Simulation summary

Formula & Space group & Case & Functional & Remark & Result & measured \\
\hline
Co$_4$TaZrSi$_4$ & No. 12 & - & DFT-r2SCAN & - & calculated band gap 0.0 eV & - \\
CoPdGe2 & P21 & - & SevenNet-l3i5 (machine-learned potential) & - & formation energy -0.3 eV per atom & - \\
YScAl2O6 & P21/c & - & SevenNet-l3i5 (machine-learned potential) & - & formation energy -3.1 eV per atom & - \\
cobalt ferrite & No. 227 & at 5 GPa & DFT (LDA) & - & net magnetic moment 0.7 μB per atom & CoFe2O4 (spinel, Fd-3m) at ambient pressure: saturation moment per atom 0.529 μB (0 K) \\
CuAl2-type CuIn2 & I4/mcm & - & DFT-PBE & - & calculated band gap 0.0 eV & - \\
cubic lead zirconium oxide & No. 221 & - & HSEsol & - & calculated band gap 3.4 eV & - \\
ordered SnS$_{0.5}$Se$_{1.5}$ & No. 156 & at 4.5 GPa & SevenNet-0+D3(BJ) (machine-learned potential) & - & volume 22 Å³ per atom & - \\
Cd$_2$Zn$_6$S$_7$Se & No. 8 & -0.75% biaxial strain in the (010) plane & DFT-PBEsol & - & hole mass (harmonic mean over directions) 0.427 m_e; energy relative to the unstrained cell 1.015 meV/atom; mean in-plane stress, positive in tension -0.901 GPa & - \\
Ru6Ge2Si & P-6 & +0.5% biaxial strain in the (0001) plane & DFT (LDA) & - & density of states within about 0.2 eV of the Fermi level 0.820 states/eV per atom; energy relative to the unstrained cell 0.893 meV/atom; mean in-plane stress, positive in tension 2.038 GPa & - \\
TaSnS$_4$ & No. 187 & - & optB88-vdW & - & lowest optical phonon at the zone centre (negative if imaginary) -57.31 cm⁻¹ & - \\
gallium(II) telluride & - & 2D sheet, +2% uniaxial strain in its plane, at right angles to a shortest lattice vector & DFT-PBEsol & - & energy relative to the unstrained cell 2.068 meV/atom; uniaxial stress, positive in tension 1.072 N/m & - \\
PrBiTe$_2$Cl$_2$ & No. 99 & -0.5% uniaxial strain along [110] & PBE+D3(BJ) & doubtful: the cells may be in different spin or electronic states, so their differences needn't come from the stated change & energy relative to the unstrained cell -20.12 meV/atom; uniaxial stress, positive in tension -0.598 GPa & - \\
HfZrO4 & P-4m2 & - & PET-OMAD-S (machine-learned potential) & - & volume 11 Å³ per atom & - \\
InGa$_2$AlSb$_4$ & No. 160 & - & DFT-r2SCAN & - & calculated smallest direct gap 0.234 eV & - \\
Al$_2$GaInSe$_6$ & P-3m1 & - & DFT (LDA) & - & formation energy -0.6 eV per atom & - \\
Sr$_2$PbTi$_3$O$_9$ & No. 123 & at 16 GPa & DFT (LDA) & - & calculated band gap 1.9 eV & - \\
rutile-type ZrO2 & P42/mnm & - & DFT-r2SCAN & - & calculated smallest direct gap 4.151 eV & ZrO2 (monoclinic, P21/c): smallest direct gap 5.3 eV (electron energy loss spectroscopy) \\
MnFePt & No. 42 & -3% uniaxial strain along [001] & DFT-PBE & - & lattice constant a 3.848 Å; lattice constant b 3.864 Å; lattice constant c 10.46 Å; density 13.07 g/cm³; mean distance to the nearest neighbour 2.542 Å; shortest distance from Fe to its first shell of neighbours 2.489 Å & - \\
CdSnPBi & No. 160 & - & PET-OMat-S (machine-learned potential) & - & shear modulus (Hill average) 11.25 GPa; Young's modulus (Hill average) 30.25 GPa; elastic constant C11 70.84 GPa; elastic constant C12 27.91 GPa; elastic constant C13 15.57 GPa; elastic constant C33 43.68 GPa & - \\
ZrBr4 & P2/c & +3% biaxial strain in the (001) plane, other dimensions held & DFT (LDA) & doubtful & hole mass (harmonic mean over directions) 1.231 m_e & - \\
InScO3 & R3c & - & DFT-PBEsol & - & volume 12 Å³ per atom & - \\
ordered Mg$_{0.5}$Zn$_{0.5}$O & No. 123 & +3% biaxial strain in the (001) plane & DFT-PBEsol & - & energy relative to the unstrained cell 13.39 meV/atom; mean in-plane stress, positive in tension 7.174 GPa & - \\
NaCl-type strontium monotelluride & - & -3.6% biaxial strain in the (111) plane, other dimensions held & CHGNet 0.3.0 (machine-learned potential) & - & energy relative to the unstrained cell 20.99 meV/atom; mean in-plane stress, positive in tension -2.837 GPa & - \\
boron nitride & - & 2D sheet, +1.5% biaxial strain in its plane & GFN1-xTB (tight binding) & - & lowest optical phonon at the zone centre (negative if imaginary) 707.1 cm⁻¹ & - \\
ordered Ta$_{0.5}$Nb$_{0.5}$N & No. 156 & - & DFT-PBEsol & - & density of states within about 0.2 eV of the Fermi level 0.253 states/eV per atom; mean Fermi velocity 3.267 10⁵ m/s & - \\
Au2Ga2SeTe3 & Pmm2 & at 4.5 GPa & PET-OMat-S (machine-learned potential) & - & volume 23 Å³ per atom & - \\
La$_2$FeScO$_6$ & No. 148 & -3% uniaxial strain along [0001] & WC & - & net magnetic moment 0.5 μB per atom & - \\
Cd4SSeTe2 & Pm & at a pressure of 0.5 GPa & PBE+D3 & - & mean electron effective mass 0.06 electron masses & - \\
rock-salt SmO & - & at 3 GPa & SevenNet-l3i5 (machine-learned potential) & - & volume 15 Å³ per atom & SmO (Fm-3m) at ambient pressure: volume 15.52 Å³/atom (diffraction) \\
FeCoSi$_4$ & No. 166 & +1.2% biaxial strain in the (0001) plane & DFT-PBEsol & - & strain normal to the (0001) plane -1.201 % & - \\
ordered Ge$_{0.5}$Si$_{2.5}$N$_4$ & No. 6 & +2.4% uniaxial strain along [001], other dimensions held & DFT-PBEsol & - & mean distance to the nearest neighbour 1.755 Å; shortest distance from N to its first shell of neighbours 1.738 Å; longest distance from N to its first shell of neighbours 1.846 Å & - \\
AlBNAs & No. 187 & -0.5% biaxial strain in the (0001) plane & PBE+D3(BJ) & - & strain normal to the (0001) plane 0.133 % & - \\